Calculations on trigonal TaCr₃Al₂C₂ (P3m1, trigonal) with AM05 yield a DOS near EF (about ±0.2 eV) of 0.736 states/eV per atom.
In experiments on PbO (P4/nmm), the volume is 19.88 Å³/atom (300 K, diffraction). Calculations on PbO (Fm-3m) with AM05 yield an atomic volume of 17.8 Å3/atom.